Computed values

At the GW (G₀W₀@PBE) level, AgHF2 (R-3m) (on the lattice of NaHF2) shows a calculated minimum direct energy gap of 4.268 eV. At the PBEsol level, sodium silver chloride (NaAgCl2) (P4/mmm, no. 123) (under biaxial strain of +2.4% in the (110) plane, other dimensions fixed) shows a total (electronic + ionic) dielectric constant of 13. According to PBEsol, 2H-YCuO2 (P63/mmc, no. 194) has an average electron effective mass of 0.72 mₑ. At the optB88-vdW level, TaMoCN (P3m1, no. 156) shows a calculated E_gap of 0.0 eV. According to HSE06@PBE, HfZrO4 (Cmmm) has a calculated E_gap of 5.7 eV. At the r2SCAN level, AlBN2 (Amm2) (remark: doubtful) shows a harmonic average of the effective mass of holes over crystal directions of 1.143 mₑ. At the PBE level, matlockite-type CaFCl shows a ΔHf of -3.2 eV atom⁻¹. At the HSE06 level, tantalum oxide (Ta2O5) (Cm, no. 8) shows a calculated minimum direct energy gap of 4.660 eV. When Ta2O5 (Amm2) is measured, the band gap is 4.0 eV (powder, diffuse reflectance). According to vdW-DF-C09, Ba2ZrRuO6 (P4/mmm) has an atomic volume of 14 Å³/atom. According to PBEsol, CSi3 (P-4m2, no. 115) has an atomic volume of 15 Å³/atom. At the PBE level, normal spinel MgAl2O4 shows an atomic volume of 10 Å³/atom. Measurements on MgAl2O4 (Fd-3m) find a volume of 9.42 Å³/atom (diffraction). According to AM05, Si4C3Ge (Amm2, no. 38) (uniaxial strain ε = +1.6% along [010]) has a N(E) within ~0.2 eV of EF of 0.102 states/eV per atom. At the PBEsol level, the Er-Pt compound ErPt5 (P6/mmm, no. 191) (uniaxial strain ε = -1.6% along [11-20]) shows an atomic volume of 18 Å³/atom. According to r2SCAN, SnGe (P63/mmc) has a N(E) within ~0.2 eV of EF of 0.468 states/eV per atom. At the BLYP level, Cd2CrGe2 (Imm2) shows a calculated E_gap of 0.0 eV. According to PET-OMAD-S (machine-learned potential), SiC (P3m1, no. 156) (+1.5% (10-10) biaxial strain) has an atomic volume of 11 Å³/atom. In experiments on unstrained SiC (24-layer polytype, R3m), the volume is 10.37 Å³/atom (diffraction). According to PBEsol, K3Mo2O7I (P63/mmc) (on the lattice of K3Mo2O7Br) has a harmonic average of the effective mass of holes over crystal directions of 5.388 mₑ. At the PBE level, Nb2CN (Imm2, no. 44) shows an a-axis lattice constant of 3.006 Å, a unit-cell edge length b of 5.734 Å, a c-axis lattice parameter of 5.211 Å, a mass per unit volume of 7.832 g/cm^3, a nearest-neighbor distance averaged over all atoms of 2.232 Å and a minimum first-shell coordination distance d_min of C of 2.240 Å. According to r2SCAN, ruthenium cobalt nickel silicide (RuCoNiSi6) (P3m1, no. 156) has a N(E) within ~0.2 eV of EF of 0.321 states/eV per atom. According to r2SCAN, AlAsO4 (P3121, no. 152) has an atomic volume of 14 Å³/atom. In experiments on it, the volume is 13.63 Å³/atom (293 K, diffraction). At the MACE-MPA-0 (machine-learned potential) level, Zr3SiO8 (R-3m, no. 166) shows an atomic volume of 11 Å³/atom. According to PBEsol, thorium gallium carbide (ThGa2C) (R-3m, no. 166) has a ΔHf of 0.1 eV atom⁻¹. At the PBE+D3(BJ) level, ordered In0.75Ga0.25Te (P3m1, no. 156) (under biaxial strain of -3% in the (0001) plane, other dimensions fixed) shows a calculated E_gap of 0.4 eV. At the PET-MAD-S 1.6 (machine-learned potential) level, Si3Ge2Sn (P3m1) (+0.5% biaxial strain in the (0001) plane) shows an atomic volume of 23 Å³/atom. At the PBE+D3(BJ) level, Mo2SSe2Te (P3m1) (-1.5% uniaxial strain along [0001]) shows a strain energy Es of 1.236 meV per atom and a stress along the uniaxial loading direction (positive for tension) of -1.137 GPa. At the PBE level, Sr2HfNbO6 (P4/mmm) shows a total DOS at the Fermi energy of 0.237 states/eV per atom. At the r2SCAN level, Sc5BN6 (P3m1, no. 156) shows an average electron effective mass of 0.35 mₑ. According to r2SCAN, Pb3Si5C4 (P3m1) (at 12 GPa) has a calculated E_gap of 0.0 eV. According to PBEsol, zirconium tin nitride (Zr3Sn3N8) (R-3m, no. 166) has a ΔHf of -0.7 eV atom⁻¹. At the LDA level, WMoSe2Te2 (P-6m2, no. 187) shows a shear modulus (VRH average) of 42.67 GPa, a modulus of elasticity (Hill average) of 102.4 GPa, an elastic constant C11 of 178.4 GPa, an elastic constant C12 of 39.57 GPa and an elastic constant C13 of 16.58 GPa. According to r2SCAN, ordered Cd0.8Zn0.2Se (I-4m2, no. 119) (uniaxial strain ε = -0.8% along [001]) has an average electron effective mass of 0.10 mₑ. According to PBE, TiTe (Fm-3m) (remark: not the ground state) has a N(E) within ~0.2 eV of EF of 1.788 states/eV per atom, an electron spin polarization in an energy window around EF of 64.95 %, a largest atomic spin magnetic moment of 0.945 Bohr magnetons and an energy per atom referenced to the NiAs-type structure of 275.5 meV per atom.